Simulation summary

In experiments on unstrained WO3 (P21/c), the volume is 13.22 Å³/atom (diffraction).
Q: What does r2SCAN give for tungsten trioxide (Pm-3m, no. 221) (-1% uniaxial strain along [110])?
A: The V/N is 13.8 Å^3/atom.

Experimentally, unstrained TiN (Fm-3m) has a volume of 9.49 Å³/atom (diffraction).
Q: What does MEAM (force field) give for titanium nitride (-1% biaxial strain in the (110) plane)?
A: The V/N is 9.4 Å^3/atom.

Q: What does PBEsol give for HfMoN2 (P3m1, no. 156)?
A: The V/N is 10.7 Å^3/atom.

Measurements on AlAs (F-43m) find a volume of 22.67 Å³/atom (diffraction).
Q: What does GFN1-xTB (tight binding) give for SC16 aluminum arsenide?
A: The V/N is 19.4 Å^3/atom.

Task: estimate the SevenNet-0 (machine-learned potential) result for W3MoFe8 (P3m1).
Answer: V/N 12.2 Å^3/atom

Q: What does MACE-MPA-0 (machine-learned potential) give for LiMn2O3 (C2/c, no. 15) (remark: not the ground state)?
A: The V/N is 10.5 Å^3/atom.

Task: estimate the MACE-MPA-0+D3(BJ) (machine-learned potential) result for Al2LaO6Sc (R32, no. 155).
Answer: V/N 10.3 Å^3/atom

Q: What does PBEsol give for GdO3Y (P3m1, no. 156)?
A: The V/N is 13.6 Å^3/atom.

Experiment gives unstrained FeNa4O3 (Cc) a volume of 14.99 Å³/atom (diffraction).
Task: estimate the PET-OMat-S (machine-learned potential) result for FeNa4O3 (Cc, no. 9) (-1% uniaxial strain along [001]).
Answer: V/N 15.4 Å^3/atom

Task: estimate the r2SCAN result for AgAu2Sn (Pmm2, no. 25) (+3.6% uniaxial strain along [010]).
Answer: V/N 19.1 Å^3/atom

Q: What does AM05 give for GeTiO4 (F-43m)?
A: The V/N is 22.7 Å^3/atom.

Q: What does MACE-MPA-0 (machine-learned potential) give for ordered Si0.5Ge0.5 (R3m, no. 160)?
A: The V/N is 21.8 Å^3/atom.